First-principles data

Formula  Symmetry  Functional  Remark  Energy of formation [eV/atom]  experimental value
ScZrNi4Al2  P-6m2, No. 187  GGA-PBEsol  -  -0.62  -
Co3Ni5Ge4  P3m1, No. 156  LDA  doubtful: it includes the strain energy of another functional's geometry  -0.25  -
SnGe4C7  P3m1, No. 156  GGA-PBEsol  -  0.74  -
VSnS4  I-4, No. 82  BEEF-vdW  doubtful: it includes the strain energy of another functional's geometry  -0.55  -
Ti2FeCo  P4/mmm, No. 123  mBEEF  doubtful  -0.47  -
TiNi3  Pmmn  r²SCAN-L  -  -0.41  TiNi3 (P63/mmc): formation enthalpy = -168.8 kJ/mol (298 K, direct synthesis calorimetry)
Mg2Zn5S7  R3m, No. 160  r²SCAN+rVV10  -  -1.21  -
V2Ni  I4/mmm, No. 139  RPA@PBEsol  doubtful: it includes the strain energy of another functional's geometry  -0.03  -